compound  symmetry  case  functional  remark  result  observed
La2O2Cl5  Cmmm  -  r²SCAN  -  average DOS within approximately ±0.2 eV of the Fermi level 0.247 states/eV per atom  -
Lu2Si2Se7  C2/m  -  r²SCAN  -  Se-site bond distance averaged over the first neighbor shell 2.264 Å  -
Hf2ZrS4Se2  P-3m1  -  r2SCAN+D3(BJ)  -  electron band mass 0.48 m_e  -
C3H5N3O8  Cmc21  under 2 GPa  MACE-MPA-0+D3(BJ) (machine-learned potential)  doubtful: it relaxed to a cell whose proportions differ from the given one's by over 8%  cell volume per atom 10 Å³ per atom  C3H5N3O8 (Cmc21) at ambient pressure: volume = 10.48 Å³/atom (293 K, diffraction)
CaZn3O4  P1  -  vdW-DF  -  cell volume per atom 14 Å³ per atom  -
W5Co  Cmmm  under uniaxial strain of -1.5% in the [100] direction  PET-OMat-S (machine-learned potential)  -  cell volume per atom 15 Å³ per atom  -
TiS3  P21/m  -  GLLB-SC  -  orientationally averaged effective hole mass (harmonic average) 0.710 m_e  hole mass = 0.95 m_e (along b, nano-ARPES)
BaSr2Hg4  Immm  (001) biaxial strain, ε = -3%  PET-OMat-S (machine-learned potential)  -  strain energy 7.646 meV/atom; ⟨σ_∥⟩ (tension positive) -1.238 GPa  -
SeOI2  Pmmn  -  rev-vdW-DF2  -  Hill shear modulus 9.84 GPa; Hill Young's modulus E_H 24.52 GPa; Poisson's ratio ν_H in the Hill approximation 0.246  -
Re2MoTe6  P-6m2  -  PBEsol+DMFT  -  largest long-lived d-shell local moment in the paramagnetic state 0.154 μB; maximum short-time (τ = 0) d-shell moment 1.808 μB; effective mass enhancement 1.031  -
In4Sn4Bi3Sb  P-43m  -  r²SCAN  -  cell volume per atom 33 Å³ per atom  -
CuAlOSe  P4/nmm  -  LDA+U  -  average DOS within approximately ±0.2 eV of the Fermi level 0.228 states/eV per atom  -
B5N3As2  Cm  +2% biaxial strain parallel to (001), zero out-of-plane strain  r²SCAN  -  mean nearest-neighbour distance 1.686 Å; d_min(As–first shell) 1.981 Å; longest As bond length in the first coordination shell 2.068 Å  -
KHSe  P21/m  -  HSE  doubtful: it relaxed to a cell whose proportions differ from the given one's by over 8%  computed energy gap 3.7 eV  -
IrPb  P63/mmc  -  PET-MAD-S 1.6 (machine-learned potential)  -  Hill shear modulus 43.95 GPa; Hill Young's modulus E_H 118.3 GPa; elastic modulus C11 158.4 GPa; elastic modulus C12 117.9 GPa; elastic modulus C13 89.89 GPa; elastic modulus C33 253.0 GPa  -
Pd3InSn2  P-6m2  under 3 GPa  PET-OMat-S (machine-learned potential)  -  cell volume per atom 20 Å³ per atom  -
Y2ScGaO6  R-3  -  SevenNet-l3i5+D3(BJ) (machine-learned potential)  -  cell volume per atom 12 Å³ per atom  -
SnSi7C3Ge5  R3m  [1-100]–[11-20] shear strain: +1.5%  GFN1-xTB (tight binding)  -  average DOS within approximately ±0.4 eV of the Fermi level 0.111 states/eV per atom  -
C26H12Br4GaS14  P21/m  -1.6% biaxial strain in the (001) plane  r2SCAN+D3(BJ)  -  a 6.891 Å; lattice constant b 34.78 Å; lattice parameter c 7.652 Å; ρ 2.171 g/cm³; mean nearest-neighbour distance 1.424 Å; d_min(Br–first shell) 2.330 Å  C26H12Br4GaS14 (P21/m): a = 7.073, b = 35.602, c = 7.661 Å (single crystal, 298.1 K, single-crystal X-ray diffraction, on the paper's own axes)
Hg3ZnSTe3  R3m  -  PET-OMat-S (machine-learned potential)  -  cell volume per atom 33 Å³ per atom  -
Zr4Ti4CdAg3  I4mm  -  SOGGA  -  cell volume per atom 19 Å³ per atom  -
WIrCo2  Cmcm  +1.6% biaxial strain in the (010) plane  r²SCAN  -  net magnetic moment μ 0.4 μB/atom  -
C16H8F2N2S2  P21/c  -  HSE06+D3(BJ)  -  computed energy gap 0.9 eV  -
Fe4Co4SiGe3  P-1  -  HSE  doubtful: it includes the strain energy of another functional's geometry  ΔH_f 0.0 eV/atom  -